{"compound": "β-Ge3N4", "space_group": "P6_3/m", "system": "under biaxial strain of +1% in the (0001) plane", "method": "PBEsol", "electron effective mass [electron masses]": 0.24}
{"compound": "cubic perovskite BiFeO3", "method": "PBEsol", "volume [Å³ per atom]": 11, "lab value": "BiFeO3 (R3c): volume = 12.47 Å³/atom (295 K, diffraction)"}
{"compound": "Sr3CdPtO6", "space_group": "R-3c", "method": "MACE-MPA-0 (machine-learned potential)", "formation energy [eV per atom]": -2.1}
{"compound": "HfCoSi", "space_group": "F-43m", "method": "WC", "magnetic moment [μB per atom]": 0.1}
{"compound": "CdI2-type MnI2", "method": "rev-vdW-DF2", "remark": "not the ground state; without LO-TO splitting", "highest zone-center phonon [cm⁻¹]": 180}
{"compound": "tetragonal BaTiO3", "space_group": "P4mm", "system": "+1.6% biaxial strain in the (100) plane", "method": "rigid-ion Morse (force field)", "remark": "doubtful", "lowest optical phonon at the zone centre (negative if imaginary) [cm⁻¹]": 186.8}
{"compound": "ordered GeZr0.5Ti0.5O3", "space_group": "P4mm", "method": "MACE-MPA-0 (machine-learned potential)", "formation energy [eV per atom]": -2.3}
{"compound": "Cu2O", "space_group": "Pn-3m", "system": "-1.2% biaxial strain in the (111) plane", "method": "rigid-ion Morse (force field)", "volume [Å³ per atom]": 13, "lab value": "unstrained Cu2O (Pn-3m): volume = 12.97 Å³/atom (diffraction)"}
{"compound": "Hf2ZrSi3N8", "space_group": "P1", "method": "PBEsol", "lattice constant a [Å]": 5.722, "lattice constant b [Å]": 5.726, "lattice constant c [Å]": 5.751, "density [g/cm³]": 6.630, "mean distance to the nearest neighbour [Å]": 1.805, "shortest distance from Zr to its first shell of neighbours [Å]": 1.975}
{"compound": "Ba2TiPbO6", "space_group": "P4/mmm", "system": "at 10 GPa", "method": "PBE", "volume [Å³ per atom]": 14}
{"compound": "Al2Mo", "space_group": "P4/mmm", "method": "PBE", "resistivity times mean free path, ρλ (along c) [10⁻¹⁶ Ω m²]": 16.15}
{"compound": "KNaAl2Te4", "space_group": "I422", "system": "-3% uniaxial strain along [001]", "method": "PET-OMAD-S (machine-learned potential)", "remark": "without LO-TO splitting", "highest zone-center phonon [cm⁻¹]": 340}